First-principles data

## InPS4 (I-4), +1.5% uniaxial strain along [001]
DFT-r2SCAN results
computed lowest direct bandgap: 2.947 eV
observed: unstrained InPS4 (I-4): band gap 3.44 eV

## YSc2InN4 (I4/mmm)
GW (G0W0 from PBEsol) results
computed lowest direct bandgap: 1.683 eV

## VSnO2 (R-3m)
DFT-PBEsol results
volume per atom: 13.3 Å³ per atom

## HfTi2Ru3Fe3Ge3 (Imm2)
SevenNet-0 (machine-learned potential) results
heat of formation: -0.53 eV per atom

## Ga2NP (R3m)
SevenNet-0 (machine-learned potential) results
volume per atom: 16.5 Å³ per atom

## PdNiGe (P4/nmm), +1.5% biaxial strain in the (110) plane
DFT-HSE06 results
lowest optical-branch frequency at the BZ center (negative for an imaginary mode): 98.40 cm-1

## AgZrZnSn (Pmmm)
DFT-r2SCAN results
ρ(300 K): 15.8 micro-ohm cm

## YTa3Al8 (R3m), on the lattice of YZr3Al8
SOGGA results
DOS near EF (about ±0.4 eV): 0.512 states/eV per atom